Computed values

AlBN2 (R3m), -1.6% biaxial strain in the (0001) plane / DFT-PBEsol / a-axis length: 2.802 Å / lattice parameter c: 14.09 Å / density ρ: 3.423 g cm⁻³ / mean nearest-neighbour distance: 1.632 Å / shortest B–neighbor distance in the first coordination shell: 1.518 Å / distance from B to its farthest first-shell neighbor: 1.518 Å
LiH (Fm-3m) / DFT-PBEsol / a-axis length: 3.973 Å / density ρ: 0.842 g cm⁻³ / mean nearest-neighbour distance: 1.986 Å [experimental value: a = 4.093 Å (fcc, 298 K), density = 0.78 g/cm³ (cubic, 298 K)]
B2 TiRu / DFT-PBEsol / a-axis length: 3.046 Å / density ρ: 8.751 g cm⁻³ / mean nearest-neighbour distance: 2.638 Å / shortest Ti–neighbor distance in the first coordination shell: 2.638 Å / distance from Ti to its farthest first-shell neighbor: 2.638 Å [experimental value: a = 3.06 Å]
antifluorite Rb2S (Fm-3m), at 8 GPa / DFT-PBEsol / a-axis length: 7.042 Å / density ρ: 3.860 g cm⁻³ / mean nearest-neighbour distance: 3.049 Å / shortest S–neighbor distance in the first coordination shell: 3.049 Å / distance from S to its farthest first-shell neighbor: 3.049 Å / volume change: -22.64 % [experimental value: Rb2S (C1, Fm-3m) at ambient pressure: density = 2.912 g/cm³; Rb2S (antifluorite, Fm-3m) at ambient pressure: a = 7.65 Å]
MgZnSe2 (R-3m, no. 166) / DFT-PBEsol / a-axis length: 3.793 Å / lattice parameter c: 18.59 Å / density ρ: 5.326 g cm⁻³ / mean nearest-neighbour distance: 2.664 Å / shortest Mg–neighbor distance in the first coordination shell: 2.721 Å / distance from Mg to its farthest first-shell neighbor: 2.721 Å
delafossite CuGaO2 (R-3m, no. 166) / DFT-PBEsol / a-axis length: 2.974 Å / lattice parameter c: 17.14 Å / density ρ: 6.271 g cm⁻³ / mean nearest-neighbour distance: 1.882 Å / average distance between Ga and its 6 nearest neighbours: 1.993 Å [experimental value: a = 2.977, c = 17.171 Å (delafossite), density = 6.034 g/cm³ (X-ray)]
HfSiC2 (R3m), -2.4% biaxial strain in the (0001) plane / DFT-r2SCAN / a-axis length: 3.220 Å / lattice parameter c: 16.88 Å / density ρ: 7.581 g cm⁻³ / mean nearest-neighbour distance: 1.951 Å / shortest Hf–neighbor distance in the first coordination shell: 2.078 Å / distance from Hf to its farthest first-shell neighbor: 2.225 Å
antiperovskite La3InN (Pm-3m) / DFT-r2SCAN / a-axis length: 5.136 Å / density ρ: 6.687 g cm⁻³ / mean nearest-neighbour distance: 2.781 Å [experimental value: a = 5.102 Å (single crystal, single-crystal diffraction), density = 6.821 g/cm³ (cubic, calculated from X-ray lattice parameter)]